First-principles data

In1 Pd2 Pt3 (#70); r²SCAN; mean atomic volume 15.8 A^3/atom
Lu2 S1 Se2 (#5); r²SCAN; mean atomic volume 26.3 A^3/atom
C1 S2 (#136), P = 1 GPa; r2SCAN+rVV10; mean atomic volume 23.5 A^3/atom
Au4 Ge1 Zn4 (#139); PBEsol; mean atomic volume 15.8 A^3/atom
Ca4 Hg1 Pb2 (#166); PBEsol+D3(BJ); mean atomic volume 29.0 A^3/atom
Ni6 Ta1 V2 Zn3 (#65); HSE06; mean atomic volume 12.1 A^3/atom
Li4HfS4 (I-42m); WC; mean atomic volume 21.6 A^3/atom
Li2 Pt3 Ti1 (#65); PET-OMAD-S (machine-learned potential); mean atomic volume 13.6 A^3/atom
C<sub>7</sub>H<sub>5</sub>IO<sub>2</sub> (#4), P = 1.5 GPa; r2SCAN+D3(BJ); mean atomic volume 10.7 A^3/atom [lab value: C7H5IO2 (P21) at ambient pressure: volume 11.98 Å³/atom (153 K, diffraction)]
Cd5 Mg2 S1 Te6 (#8); PBEsol; mean atomic volume 32.4 A^3/atom
Si (Ia-3), +1.2% uniaxial strain along [001]; GFN1-xTB (tight binding); mean atomic volume 20.3 A^3/atom [lab value: unstrained Si (Ia-3): volume 18.26 Å³/atom (diffraction)]
Cd1 Cs2 O4 Pb1 (#2); MACE-MPA-0 (machine-learned potential); mean atomic volume 18.7 A^3/atom
magnetite (Fe<sub>3</sub>O<sub>4</sub>) (#227); r²SCAN; mean atomic volume 10.4 A^3/atom [lab value: volume 10.50 Å³/atom (diffraction)]
Pd1 Pt2 Sb2 (#166); r²SCAN; mean atomic volume 19.9 A^3/atom
Mn5 Ni1 (#38); SevenNet-0 (machine-learned potential); mean atomic volume 11.0 A^3/atom
Cr3 Hf2 N7 Ti2 (#160), P = 6 GPa; MACE-MPA-0 (machine-learned potential); mean atomic volume 9.4 A^3/atom
Cd4HgSe2Te3 (R3m), +1.2% uniaxial strain along [11-20]; PBEsol; mean atomic volume 32.0 A^3/atom
Cd1 Hg1 S1 Se1 (#156); PBEsol+D3(BJ); mean atomic volume 26.5 A^3/atom
Co1 Ir5 Ni2 (#139); PBEsol; mean atomic volume 12.9 A^3/atom
Np1 Sb1 Te1 (#129); PET-OMat-S (machine-learned potential); mean atomic volume 28.4 A^3/atom
Cl1 I1 Mg4 P2 (#166); r²SCAN; mean atomic volume 21.9 A^3/atom
Ag3 Ti1 (#225); PBEsol; mean atomic volume 16.4 A^3/atom
Ta5W2 (C2/m), -1% biaxial strain in the (001) plane; PET-OMat-S (machine-learned potential); mean atomic volume 17.5 A^3/atom
Ca1 Mg4 O6 Sr1 (#12), (001) in-plane biaxial strain of +1.5%; PET-MAD-S 1.6 (machine-learned potential); mean atomic volume 12.1 A^3/atom
Cs2 Pd1 Te2 (#71); MACE-MPA-0 (machine-learned potential); mean atomic volume 39.4 A^3/atom
ordered Cd<sub>0.2</sub>Zn<sub>0.8</sub>O (#71), under uniaxial strain of +1.5% in the [010] direction; LDA; mean atomic volume 10.1 A^3/atom
Cd1 Cu7 (#225), under uniaxial strain of -0.75% in the [001] direction; r²SCAN; mean atomic volume 12.6 A^3/atom
Nb2 S6 Sn1 (#12); r2SCAN+rVV10; mean atomic volume 21.3 A^3/atom
Ca2 In1 (#189); PET-OMAD-S (machine-learned potential); mean atomic volume 31.8 A^3/atom [lab value: Ca2 In1 (Pnma): volume 32.53 Å³/atom (diffraction)]
Ag1 Cu1 In6 Pd8 (#139); r²SCAN; mean atomic volume 16.8 A^3/atom
Ir1 Mn1 Mo1 Ta1 (#129); r²SCAN (remark: doubtful); mean atomic volume 15.3 A^3/atom
MnNiP (P4/nmm); WC; mean atomic volume 11.1 A^3/atom